Calculated properties

At the r2SCANh level, ordered Mg0.5Cd0.5GeP2 (space group I-4) shows a calculated Eg (direct) of 2.24 eV, a calculated band gap with SOC of 2.23 eV, a crystallographic density Dx of 3.81 g/cc and an E_compound − E_competing phases of -1 meV/atom. At the DFT-PBEsol level, the (0 1 0) surface plane of zirconium digermanide (ZrGe2) (space group Cmcm) shows an electron work function of 4.25 eV. At the DFT-r2SCAN level, MgZnSi2P4 (space group I-4) shows a κL along the highest-κ direction at 300 K (r2SCAN, BTE) of 19.52 W/mK. According to r2SCAN+U, Ag2CdO4 (space group I41/amd) has a magnetic moment per atom of 0.00 μB/atom. At the r2SCAN+U level, Li2Ti3O6 (space group Fdd2) shows a crystallographic density Dx of 3.86 g/cc and an E_compound − E_competing phases of 20 meV/atom. According to DFT-r2SCAN, CsVN2 (space group Fd-3m) has an atomic volume of 18.0 Å^3/atom. According to isotropic Eliashberg theory in r2SCAN, BaNi8P4 (space group I4/m) has a r2SCAN superconducting transition temperature from isotropic Eliashberg theory including any spin-orbit correction of 0.2 K. At the r2SCAN, from the optical spectrum level, MnPtAl (space group P63/mmc) shows an intraband plasma frequency of 6.47 eV. According to perturbation theory (r2SCAN), K2Ni3Se4 (space group Fddd) has an electronic dielectric constant supplied to AMSET of 7.7. According to DFT-HSE06, Ho3ONSe2 (space group C2/m) (remark: 4f levels left out) has a calculated Eg (direct) of 2.95 eV. According to r2SCAN+U, NiAsO3 (space group P-31m) (temperature: 300) (remark: without scattering by spins) has a r2SCAN+U Boltzmann-transport lattice thermal conductivity κl along the highest-κ direction at 300 K of 21.25 W/mK, a κl,avg (300 K, isotopically pure, BTE, r²SCAN+U) of 19.25 W/mK, a lattice thermal conductivity along the a axis at 300 K from the Boltzmann transport equation with r2SCAN+U of 21.25 W/mK, a b-axis κL at 300 K from the phonon BTE with r2SCAN+U of 21.25 W/mK and a κph ∥ c (300 K, BTE, r2SCAN with Hubbard U) of 14.74 W/mK. According to DFT-r2SCAN, MAX-phase Ti2GaN has a crystallographic density Dx of 5.75 g/cc, an E_compound − E_competing phases of -42 meV/atom and a DOS at the Fermi level of 0.41 per eV per atom. In the lab, it shows a density of 5.75 g/cm³ (theoretical density from lattice parameters). At the DFT-r2SCAN level, Sc2Fe3Co (space group R-3m) shows a bulk modulus B of 128 GPa. At the DFT-r2SCAN level, hexagonal yttrium indate (space group P63cm) shows a r2SCAN electronic dielectric constant of 4.05. At the DFT-r2SCAN level, Zn3GaO4 (space group I-42m) shows an atomic volume of 12.2 Å^3/atom. According to r2SCAN+rVV10, Ca2InN (space group Cmcm) has a bandwidth of hyperbolic dispersion of 1.19 eV, a chroma √(a*² + b*²) of 4, a lightness index L* of 72, an a* of 3, a b* of 3 and a lowest principal plasma energy of 0.55 eV. At the DFT-r2SCAN level, chalcopyrite cadmium germanium diphosphide (space group I-42d) shows an atomic volume of 22.4 Å^3/atom. Experimentally, it has a volume of 22.15 Å³/atom (diffraction). At the DFT-r2SCAN level, the (21-31) surface plane of Ce6PaO12 (space group R-3) shows an electron work function of 2.52 eV. According to r2SCAN+U with independent particles and r2SCAN+U's gap, NiAs2O4 (space group P42/mbc) has a reciprocal dispersive power of 16.8, a spread in the absorption edge across light polarizations of 0.10 eV, an ion-clamped dielectric constant within the independent-particle approximation (IPA) of 4.31, an abs. coeff. (589 nm) of 0.00 per μm and a maximum theoretical power conversion efficiency (PCE) of a solar absorber layer 50 nm thick of 0.4 %. At the DFT-r2SCAN level, CdInPSe (space group R3m) (temperature: 300, grain: 50) shows a κL along the highest-κ direction at 300 K (r2SCAN, BTE) of 11.07 W/mK, an isotropic average of the lattice thermal conductivity tensor at 300 K without isotopic disorder (phonon Boltzmann equation, r2SCAN meta-GGA) of 10.86 W/mK, a Γ_4ph/Γ_total of heat-carrying phonons at 300 K (r2SCAN, BTE) of 19.5 %, a κ-weighted median phonon MFP (r2SCAN, BTE, 300 K) of 173.0 nm, a r2SCAN-BTE κl ∥ a at 300 K of 11.07 W/mK and a r2SCAN lattice thermal conductivity κL in the b direction at 300 K from the phonon Boltzmann equation of 11.07 W/mK. At the DFT-HSE06 level, Bi4SiTe7 (space group P-3m1) shows a calculated Eg (direct) of 0.97 eV. According to DFT-HSE06, RbPrTe4 (space group P4/nbm) (remark: 4f levels left out) has a calculated E_gap of 0.83 eV. According to DFT-r2SCAN, Mn6RhPt (space group P4/mmm) has an average C_abs/V of a small sphere in water (λ = 400–700 nm) of 12.5 μm² per μm³. At the Meep, on r2SCAN level, Ca3Ni4Si4 (space group I-43m) shows a contrast for dense lines and spaces on the mask of 95.6 % and a mask-induced best-focus difference between two pitches of 8.2 nm.